Simulation summary

AlGaZnO4 (R3m), -1.5% uniaxial strain along [11-20]; PBE; volume per atom: 10.7 Å^3/atom
sellaite (magnesium fluoride), -0.5% biaxial strain parallel to (001); PBE+D3(BJ); volume per atom: 11.0 Å^3/atom; vs experiment: unstrained MgF2 (P42/mnm): volume 10.87 Å³/atom (diffraction)
CoNiGeSi (Pmn21), +1.2% axial strain in the [010] direction; LDA; volume per atom: 12.0 Å^3/atom
Mo2Se3Te (P3m1), -1.5% biaxial strain in the (0001) plane; LDA; volume per atom: 20.0 Å^3/atom
zirconium titanate (Cmmm); PET-OMAD-S (machine-learned potential); volume per atom: 11.5 Å^3/atom
Bi5Sb3 (R3m), -1.6% axial strain in the [11-20] direction; PET-OMAD-S (machine-learned potential); volume per atom: 32.6 Å^3/atom
CuPbF6 (P-1); PBEsol; volume per atom: 14.7 Å^3/atom
Cs4F2ICl (P4/mnc); PBEsol; volume per atom: 35.8 Å^3/atom
CaCuO2 (P4/mmm); PW91; volume per atom: 12.0 Å^3/atom
Ge2Al2Te5 (P-3m1); rev-vdW-DF2; volume per atom: 27.2 Å^3/atom
Pb2AlBiO6 (Fm-3m), P = 4 GPa; r²SCAN+rVV10; volume per atom: 12.3 Å^3/atom
Hf3SiO8 (P-4m2); MACE-MPA-0 (machine-learned potential); volume per atom: 10.9 Å^3/atom
rock-salt YBi (Fm-3m); r²SCAN+rVV10; volume per atom: 31.2 Å^3/atom
PtPdNi2Si4 (Pm), -1% biaxial strain parallel to (001); MACE-MPA-0 (machine-learned potential); volume per atom: 13.5 Å^3/atom
ε-iron monosilicide (P213), -1% biaxial strain parallel to (111); TPSS; volume per atom: 10.6 Å^3/atom
RhCo2 (P-3m1); MACE-MPA-0 (machine-learned potential); volume per atom: 12.4 Å^3/atom
Zr3Ti2N5 (C2/m), -3% biaxial strain parallel to (100); PBE; volume per atom: 10.7 Å^3/atom
CoCuTe3 (C2/m), +1% biaxial strain in the (001) plane; rev-vdW-DF2; volume per atom: 22.2 Å^3/atom
Sr2ZrHfS6 (P-3m1), P = 4.5 GPa; PBEsol; volume per atom: 21.5 Å^3/atom
AgAsSe2 (R-3m); PBE; volume per atom: 21.8 Å^3/atom; vs experiment: volume 22.54 Å³/atom (diffraction)
Ge2Ga2Te5 (P-3m1), +1% biaxial strain in the (0001) plane; rev-vdW-DF2; volume per atom: 27.4 Å^3/atom
HfZr6TiN8 (P2/m), +1.5% axial strain in the [010] direction; SevenNet-l3i5 (machine-learned potential); volume per atom: 12.0 Å^3/atom
RbKAu2 (Fm-3m), P = 2 GPa; AM05; volume per atom: 28.8 Å^3/atom
CrFe2Co (I4/mmm); PBEsol (remark: doubtful); volume per atom: 10.4 Å^3/atom
WMoSe2Te2 (P-6m2); r²SCAN+D3(BJ); volume per atom: 22.8 Å^3/atom
WMoTe4 (P-6m2), +1.5% biaxial strain parallel to (0001); rev-vdW-DF2; volume per atom: 26.0 Å^3/atom
CoPdSi4 (R-3m), -3% axial strain in the [0001] direction; PET-MAD-S 1.6 (machine-learned potential); volume per atom: 14.0 Å^3/atom
HfZrO4 (P-4m2), at 6 GPa; PBEsol; volume per atom: 10.6 Å^3/atom
GaAlAsSb (P3m1), +3.6% axial strain in the [1-100] direction; PBE; volume per atom: 27.6 Å^3/atom
Al2PAs (R3m), P = 6 GPa; revPBE+D3(BJ); volume per atom: 19.6 Å^3/atom
NaLiY2Se4 (Cm); PBEsol; volume per atom: 23.4 Å^3/atom
wurtzite HgS (P63mc); PBE; volume per atom: 27.2 Å^3/atom; vs experiment: HgS (F-43m): volume 25.05 Å³/atom (diffraction)